* hexagonal YSc2Al6(10-10) (P6/mmm), film thickness 13.4 Å: LDA (remark: doubtful: it includes the strain energy of another functional's geometry) surface energy 1.5 J m-2
* monoclinic Sr3In4Ge2 (C2/m): HSE06 calculated Eg 0.0 eV
* NaBa2RuO6, (110) film, about 12 Å thick, with S for the outermost O: PBEsol calculated Eg 0.0 eV
* C40 VSi2: PBEsol average volume per atom 13 Å³/atom [lab value: volume 12.82 Å³/atom (diffraction)]
* trigonal HgZn3S3Se (P3m1), point defect Ag_Hg (next to 4 S), doped with 12.5% silver: r²SCAN+D3(BJ)-ATM (remark: doubtful: the moment doesn't fit the electron count, so bands are partly filled on this k-mesh) M_tot per cell 0.556 μB, max. atomic spin moment ms 0.086 μB
* monoclinic Ca2LaCu4Si4 (C2/m), point defect Mn_Cu (3-fold site), sublattice concentration 1/12: r²SCAN DOS near EF (about ±0.4 eV) 0.431 states/eV per atom, spin polarization P close to the Fermi level -2.80 %, M_tot per cell 3.893 μB, max. atomic spin moment ms 3.765 μB
* tetragonal ScPdIn5 (P4/mmm), point defect Ta_Sc, sublattice concentration 1/4: r²SCAN+SOC (remark: doubtful: it includes the strain energy of another functional's geometry) ΔE_sub 3.1 eV
* monoclinic Sr2Sn3O8 (C2/m): PBEsol ΔHf -2.2 eV/atom
* tetragonal TiAuAl2 (P4/mmm), neutral point defect V_Ti, vs. pure elements, 32 atoms/cell: optB88-vdW (remark: doubtful: it includes the strain energy of another functional's geometry) energy of formation 1.5 eV
* tetragonal Ba2AuGa3Ge4 (P-4m2), neutral point defect V_Ga (5-fold site), supercell size: 30 atoms: HSE06 DOS near EF (about ±0.4 eV) 0.314 states/eV per atom
* orthorhombic MgCN2(010) (Pnma), film thickness 8.1 Å: r²SCAN EA 1.5 eV
* Ag2PdSn (P-6m2), (11-20) surface, 4.5 Å film: r²SCAN+SOC E_vac − EF 4.4 eV
* rhombohedral Zn6InGa8 (R-3): PBEsol (remark: without LO-TO splitting) ω_max(Γ) 201 cm-1
* orthorhombic GaB2P3(100) (Imm2), film thickness 10.1 Å: PBEsol ionization energy 5.4 eV
* tetragonal AgCl(100) (P42/mnm), film thickness 3.5 Å: HSE06 calculated direct band gap 3.262 eV [lab value: bulk AgCl (Fm-3m): smallest direct gap 5.15 eV (single crystal, direct transition at zone centre)]
* orthorhombic NaCu3ZrTe2S2 (Cmm2): LDA average volume per atom 22 Å³/atom
* orthorhombic ZrIrP(100) (Pnma), film thickness 13.0 Å: PBEsol calculated Eg 0.0 eV
* tetragonal Ga2SnTe (I-42d), point defect S_Te, sublattice concentration 1/10: r²SCAN cell length a 6.156 Å, c 12.43 Å, average distance from the impurity site to the 4 nearest atoms 2.512 Å, relative variation of the volume per atom -1.739 %
* orthorhombic SrMgSn(010) (Pnma), film thickness 4.9 Å: PBEsol (remark: doubtful: the gap is so narrow that the bands may be crossed or inverted) calculated direct band gap 0.029 eV
* Pt3Se4Te2, neutral Pt vacancy (next to 3 Se and 3 Te) in a sheet, 27-atom cell: HSE06 calculated width of the largest electronic gap close to EF 0.552 eV, calculated electronic gap between occupied and empty levels 0.552 eV
* La2Rh2In (Cmce): SOGGA (remark: doubtful: it includes the strain energy of another functional's geometry) ΔHf -0.6 eV/atom
* Ag2HfCl6, sheet: PBEsol ionization energy 6.7 eV
* hexagonal Y6CoSb2 (P-62m): PET-OMat-S (machine-learned potential) C44 41.19 GPa, highest Γ-point phonon frequency of the simulation cell 170.9 cm-1, νH 0.275, isotropic aggregate VP 4.161 km s⁻¹, S-wave velocity of the polycrystalline material 2.319 km s⁻¹, Debye temperature (elastic) 256.9 K
* tetragonal NbGeAs (P4/nmm): PBEsol+DMFT largest paramagnetic-state d-shell local moment at long times 0.049 μB, maximum short-time (τ = 0) d-shell moment 1.710 μB